Calculated properties

PBEsol predicts that BaGaH5 in P21 (remark: without LO-TO splitting) has a highest-frequency Γ mode without LO–TO splitting of 1914 cm-1.

PET-OMat-S (machine-learned potential) gives La2AsTe in R-3m (remark: without LO-TO splitting) a highest-frequency Γ mode without LO–TO splitting of 166 cm-1.

PBEsol gives MgCoSb in F-43m (remark: without LO-TO splitting) a highest-frequency Γ mode without LO–TO splitting of 267 cm-1.

HSE06 gives Mn2PtB2 in Cmmm (remark: without LO-TO splitting) a highest-frequency Γ mode without LO–TO splitting of 908 cm-1.

LDA predicts that Al2Si in P-3m1 (remark: without LO-TO splitting) has a highest-frequency Γ mode without LO–TO splitting of 319 cm-1.

PBEsol predicts that Al2Tl2SSe3 in P3m1 (remark: without LO-TO splitting) has a highest-frequency Γ mode without LO–TO splitting of 383 cm-1.

PBEsol predicts that RuFeO3 in Amm2 (remark: not the ground state; without LO-TO splitting) has a highest-frequency Γ mode without LO–TO splitting of 689 cm-1.

PET-OMat-S (machine-learned potential) gives Ga5AlN2P4 in P3m1 (remark: without LO-TO splitting) a highest-frequency Γ mode without LO–TO splitting of 589 cm-1.

r2SCAN predicts that Ga4B3Sb7 in R3m (remark: without LO-TO splitting) has a highest-frequency Γ mode without LO–TO splitting of 549 cm-1.

HISS gives 2H-zinc sulfide (+6.75% shear strain between [1-100] and [0001]) (remark: without LO-TO splitting) a highest-frequency Γ mode without LO–TO splitting of 347 cm-1. In experiments on unstrained ZnS (F-43m), the highest zone-centre phonon is 277 cm⁻¹ (Raman scattering at room temperature).

PET-OMAD-S (machine-learned potential) gives Nb3Mo2 in I4/mmm (remark: without LO-TO splitting) a highest-frequency Γ mode without LO–TO splitting of 234 cm-1.

HSE06 gives RbSrBiBr6 in P312 (remark: without LO-TO splitting) a highest-frequency Γ mode without LO–TO splitting of 155 cm-1.

PBEsol predicts that MnFe2Al in Fm-3m (remark: not the ground state; without LO-TO splitting) has a highest-frequency Γ mode without LO–TO splitting of 386 cm-1.

PBEsol gives Mg4TeSe3 in Pm-3m (-2% biaxial strain in the (111) plane) (remark: without LO-TO splitting) a highest-frequency Γ mode without LO–TO splitting of 292 cm-1.

PBEsol predicts that magnesium sulfate in F-43m (remark: without LO-TO splitting) has a highest-frequency Γ mode without LO–TO splitting of 1144 cm-1. In experiments on MgSO4 (Pnma), the highest zone-centre phonon is 1256 cm⁻¹ (powder, Raman spectroscopy).

PBEsol gives HgZn2S3 in C2 (remark: without LO-TO splitting) a highest-frequency Γ mode without LO–TO splitting of 352 cm-1.

r2SCAN gives CuSn2GaO4 in C2/m (remark: without LO-TO splitting) a highest-frequency Γ mode without LO–TO splitting of 656 cm-1.

PBEsol predicts that Ba2CdTeO6 in R-3 (remark: without LO-TO splitting) has a highest-frequency Γ mode without LO–TO splitting of 692 cm-1. When Ba2CdTeO6 (Fm-3m) is measured, the highest zone-centre phonon is 745 cm⁻¹ (powder, Raman).

rVV10 gives TiPt2Se3Te3 in P3m1 (on the lattice of HfPt2Se3Te3) (remark: without LO-TO splitting) a highest-frequency Γ mode without LO–TO splitting of 244 cm-1.

PBEsol predicts that Gd3AlC in Pm-3m (remark: without LO-TO splitting) has a highest-frequency Γ mode without LO–TO splitting of 256 cm-1.

PET-OMat-S (machine-learned potential) predicts that Ga2AlP2As in I-4m2 (remark: without LO-TO splitting) has a highest-frequency Γ mode without LO–TO splitting of 423 cm-1.

SevenNet-0 (machine-learned potential) gives BaCdB2O5 in C2 (remark: without LO-TO splitting) a highest-frequency Γ mode without LO–TO splitting of 1264 cm-1.

r2SCAN gives GaSb4P2As3 in I-4m2 (remark: without LO-TO splitting) a highest-frequency Γ mode without LO–TO splitting of 328 cm-1.

PBEsol predicts that Pb3HgS4 in P4/mmm (remark: without LO-TO splitting) has a highest-frequency Γ mode without LO–TO splitting of 261 cm-1.